Calculated properties

Compound  Symmetry  Case  measured  Theory  Remark  Result
ordered In$_{0.5}$Ga$_{0.5}$S  R3m  -  -  LDA  -  computed band gap 0.7 eV
CsI$_5$PbSn  Fmmm  -0.5% [010] uniaxial strain  -  revPBE+D3(BJ)  -  energy relative to the unstrained cell 0.108 meV/atom; uniaxial stress, positive in tension -0.174 GPa
ordered Si$_{2.5}$Ge$_{0.5}$C$_2$  Imm2  (001) in-plane biaxial strain of -2.25%  -  optB88-vdW  -  computed band gap 0.0 eV
Mg5In  P-62m  -0.75% uniaxial strain along [0001]  -  LDA  doubtful  density of states within about 0.2 eV of the Fermi level 0.403 states/eV per atom
Ge3Si11  Imm2  +3% uniaxial strain along [100], other dimensions held  -  r2SCAN  -  mean electron mass 0.30 electron masses
Cd3ZnS4  P-43m  at 4.5 GPa  -  PBEsol0  -  computed band gap 3.0 eV
Cu$_2$FP  R$\bar{3}$m  -  -  PW91  -  density of states within about 0.2 eV of the Fermi level 0.319 states/eV per atom; mean Fermi velocity 5.809 10⁵ m/s
Co$_2$Fe$_2$NiPt  P4mm  -  -  PBE  -  energy of formation -0.1 eV per atom
CrMn$_3$O$_6$  R3  -  -  BLYP  -  net moment 0.3 μB per atom
Al$_2$LiPd  Fm$\bar{3}$m  -  volume 13.81 Å³/atom (diffraction)  PBE  -  volume 14 Å³ per atom
zinc-blende CSn  -  -  -  PBE  -  volume 16 Å³ per atom
AlGaSe$_3$  Cm  -  -  PBEsol  -  volume 22 Å³ per atom